Simulation summary

Crystal  Space group  System  Functional  Remark  Result  measured
hexagonal HgZr<sub>4</sub>GeC<sub>2</sub>  P-6m2, No. 187  -  PET-MAD-S 1.6 (machine-learned potential)  -  ΔE<sub>f</sub> -0.8 eV/atom  -
cubic SnSi<sub>7</sub>  P-43m, No. 215  +1.5% uniaxial strain along [110], other dimensions held  GFN1-xTB (tight binding)  -  lowest q = 0 optical phonon frequency ν<sub>opt</sub> (minus sign if imaginary) 73.39 cm-1  -
Ge4SSe7  C2  -  r²SCAN  -  average electron effective mass 1.14 m_0  -
TiHfCN  R-3m  -  GGA-PBEsol  -  cell length a 3.129 Å; c-axis length 30.44 Å; crystallographic density D<sub>x</sub> 9.740 g/cm3; mean distance to the closest neighbouring atom 2.186 Å; distance from carbon to the closest atom in its first coordination shell 2.185 Å; longest C bond length in the first coordination shell 2.227 Å  -
monoclinic Al<sub>3</sub>Ga<sub>2</sub>Sb<sub>5</sub>  Cm, No. 8  -4.5% biaxial strain in the (001) plane, other dimensions held  GGA-PBE  -  reciprocal of the direction-averaged inverse hole effective mass 0.146 m_0; total energy per atom referenced to zero strain 48.80 meV atom⁻¹; average of the two in-plane principal stresses (tension taken as positive) -6.296 GPa  -
hexagonal Mn<sub>3</sub>Ge  P6<sub>3</sub>/mmc, No. 194  +2.4% biaxial strain in the (10-10) plane  GGA-PBE  -  mean density of states in a window of roughly ±0.2 eV centred on E<sub>F</sub> 0.803 states/eV per atom; spin polarization P close to the Fermi level 6.63 %; highest spin magnetic moment among all atomic sites 1.792 Bohr magnetons; total energy per atom referenced to zero strain 8.750 meV atom⁻¹; average of the two in-plane principal stresses (tension taken as positive) 5.090 GPa  unstrained Mn3Ge (hexagonal, P63/mmc): ordered moment 2 μB (for Mn, neutron diffraction)
Nb2CO  P-6m2  at 15 GPa  PET-MAD-S 1.6 (machine-learned potential)  -  atomic volume 11 Å³ per atom  -
rock-salt ZrN  Fm-3m  -  optB88-vdW  -  C44 112.3 GPa; isotropic Poisson ratio (VRH) 0.252; polycrystalline longitudinal sound velocity 7.809 km/s; v<sub>t</sub> (polycrystal) 4.499 km/s; θ<sub>D</sub> from the mean sound velocity 645.6 K  C44 138 GPa (rock salt), Poisson's ratio 0.22 (sound velocity), Debye temperature 515 K (calorimetric, heat capacity)
monoclinic RhCo  C2/m, No. 12  -  GGA-PBEsol  doubtful: it includes the strain energy of another functional's geometry  ΔE<sub>f</sub> 0.1 eV/atom  -
epsilon-indium sulfide  -  +1.6% biaxial strain in the (0001) plane  GW (G0W0@PBE)  doubtful: the step to a band edge, which was taken from another method's bands, may not hold here  calculated lowest direct bandgap 0.766 eV  unstrained In2S3 (β, I41/amd): smallest direct gap 2.0 eV (300 K, optical)
tetragonal Cr<sub>2</sub>YLaO<sub>6</sub>  P4/mmm, No. 123  -  GGA-PBE  not the ground state  atomic volume 11 Å³ per atom  -
wurtzite MgTe  P63mc  -  HSE  -  calculated electronic band gap 3.3 eV  band gap 3.49 eV (β, wurtzite, direct)